Simulation summary

Formula	Symmetry	Method	Remark	Formation energy from the elements [eV/atom]	lab value
SbB3N4	No. 44	PBE+D3	doubtful: it includes the strain energy of another functional's geometry	-0.02	-
HfWSe8	P422	revTPSS	doubtful: it includes the strain energy of another functional's geometry	-0.52	-
TiGeSiO6	P2	r2SCAN	-	-2.66	-
bismuth gallium aluminum antimonide Bi4GaAlSb6	No. 6	PBE	-	0.05	-
hafnium titanium nitride Hf2Ti5N7	No. 71	PBEsol	-	-1.94	-
Co5Pd3	P-6m2	PBE	-	0.07	-
γ-InSe	R3m	PBE	doubtful: it includes the strain energy of another functional's geometry	-0.51	formation enthalpy = -118 kJ/mol, or -0.611 eV per atom (at 298 K)
hexagonal antiperovskite Ba3NBi	-	r2SCAN	doubtful: it includes the strain energy of another functional's geometry	-1.00	-
NiTaO4	Cmmm	PBEsol	doubtful: it includes the strain energy of another functional's geometry	-1.92	-
Mn3SSe2	No. 12	LAK	doubtful: it includes the strain energy of another functional's geometry	-0.92	-
ScTaH2	Pmmm	PBEsol	-	-0.34	-
barium manganese molybdenum oxide Ba3Mn2MoO9	No. 194	PBE+U	-	-2.57	-
ZrHfLaLiO6	No. 82	r2SCAN	-	-3.51	-
lead zirconium titanium oxide Pb2ZrTiO6	No. 25	LDA	doubtful: it includes the strain energy of another functional's geometry	-2.70	-
AgPSe2	No. 12	MACE-MPA-0 (machine-learned potential)	doubtful: it relaxed to a cell whose proportions differ from the given one's by over 8%	-0.04	-
BaCaSn2O6	P4/mmm	r2SCAN	doubtful: it includes the strain energy of another functional's geometry	-2.45	-